Calculated properties

Al2C3Hf5 (R-3m), +1.5% isotropic strain within the (0001) plane
functional: DFT (PBE)
a-axis lattice constant: 3.336 Å
lattice constant c: 50.72 Å
volumetric mass density: 10.01 g/cc
⟨dNN⟩: 2.427 Å
d_min(Al–first shell): 3.018 Å
longest Al–neighbour distance in the first coordination sphere: 3.336 Å

AlAsBN (P3m1), under 5 GPa pressure
functional: DFT (PBE)
a-axis lattice constant: 3.236 Å
lattice constant c: 5.400 Å
volumetric mass density: 4.297 g/cc
⟨dNN⟩: 1.789 Å
mean distance between the arsenic site and the 3 closest atoms: 2.049 Å

NdCo2Si3 (I4/mmm)
functional: DFT (PBE)
a-axis lattice constant: 3.976 Å
lattice constant c: 23.95 Å

HfO6Sr2Ti (P4/mmm), +1% strain applied along the [110] axis
functional: DFT (PBEsol)
a-axis lattice constant: 5.677 Å
lattice constant c: 4.025 Å
volumetric mass density: 6.371 g/cc
⟨dNN⟩: 2.144 Å
d_min(Hf–first shell): 2.013 Å
longest Hf–neighbour distance in the first coordination sphere: 2.074 Å

F5IPb3 (Cmc21), under 3 GPa pressure
functional: DFT (PBEsol)
a-axis lattice constant: 4.195 Å
unit-cell parameter b: 7.269 Å
lattice constant c: 21.82 Å
volumetric mass density: 8.421 g/cc
⟨dNN⟩: 2.510 Å
d_min(Pb–first shell): 2.289 Å

HfN3Nb2 (I4/mmm), -2% strain applied along the [001] axis
functional: DFT (PBEsol)
a-axis lattice constant: 3.131 Å
lattice constant c: 13.07 Å
volumetric mass density: 10.53 g/cc
⟨dNN⟩: 2.147 Å
d_min(N–first shell): 2.134 Å
longest N–neighbour distance in the first coordination sphere: 2.268 Å

AsBrHgMg (R3m)
functional: DFT (PBEsol)
a-axis lattice constant: 4.442 Å
lattice constant c: 21.05 Å
volumetric mass density: 5.260 g/cc
⟨dNN⟩: 2.567 Å

Ti2Ru4RhAl3 (P4mm), -2.25% biaxial strain in the (110) plane
functional: DFT (PBEsol)
a-axis lattice constant: 3.009 Å
lattice constant c: 14.59 Å
volumetric mass density: 8.604 g/cc
⟨dNN⟩: 2.528 Å
d_min(Rh–first shell): 2.566 Å
longest Rh–neighbour distance in the first coordination sphere: 3.009 Å

pentaniobium trisilicide (P63/mcm), -3% isotropic strain within the (11-20) plane
functional: DFT (PBEsol)
a-axis lattice constant: 7.385 Å
lattice constant c: 5.064 Å
volumetric mass density: 7.422 g/cc
⟨dNN⟩: 2.556 Å
d_min(Nb–first shell): 2.532 Å
longest Nb–neighbour distance in the first coordination sphere: 3.272 Å
measured: unstrained Nb5Si3 (D8_8, P63/mcm): a = 7.52, c = 5.24 Å; unstrained Nb5Si3 (hexagonal, P63/mcm): density = 7.05 g/cm³ (stabilized by carbon, nitrogen and boron)

platinum digermanide (Pnnm)
functional: DFT (PBE)
a-axis lattice constant: 5.825 Å
unit-cell parameter b: 6.279 Å
lattice constant c: 2.993 Å
volumetric mass density: 10.33 g/cc
⟨dNN⟩: 2.535 Å
measured: a = 5.779, b = 6.197, c = 2.914 Å (diffraction, on the paper's own axes)

Ga3P2N (Cc), -1.6% uniaxial strain along [010]
functional: DFT (PBE)
a-axis lattice constant: 6.373 Å
unit-cell parameter b: 10.84 Å
lattice constant c: 6.327 Å
volumetric mass density: 4.589 g/cc
⟨dNN⟩: 2.117 Å
d_min(P–first shell): 2.339 Å

Li4AgFeO4 (Aea2)
functional: PBE+U
a-axis lattice constant: 4.919 Å
unit-cell parameter b: 9.251 Å
lattice constant c: 9.736 Å

BiSb5Te6 (P3m1), +0.5% uniaxial strain along [11-20]
functional: PBE+D3(BJ)
a-axis lattice constant: 4.318 Å
lattice constant c: 23.36 Å
volumetric mass density: 6.948 g/cc
⟨dNN⟩: 3.033 Å
d_min(Te–first shell): 3.009 Å
longest Te–neighbour distance in the first coordination sphere: 3.386 Å

VReSTe3 (P3m1), at 3 GPa
functional: r2SCAN+D3(BJ)
a-axis lattice constant: 3.402 Å
lattice constant c: 12.69 Å
volumetric mass density: 8.511 g/cc
⟨dNN⟩: 2.566 Å
d_min(V–first shell): 2.346 Å
longest V–neighbour distance in the first coordination sphere: 2.346 Å

TaNbAl6 (P4/mmm), +1% biaxial strain in the (001) plane
functional: DFT (PBEsol)
a-axis lattice constant: 3.864 Å
lattice constant c: 8.504 Å
volumetric mass density: 5.698 g/cc
⟨dNN⟩: 2.733 Å
d_min(Al–first shell): 2.733 Å
longest Al–neighbour distance in the first coordination sphere: 2.877 Å

CNNbTa (P31m)
functional: DFT (PBEsol)
a-axis lattice constant: 5.156 Å
lattice constant c: 5.709 Å
volumetric mass density: 11.37 g/cc
⟨dNN⟩: 2.230 Å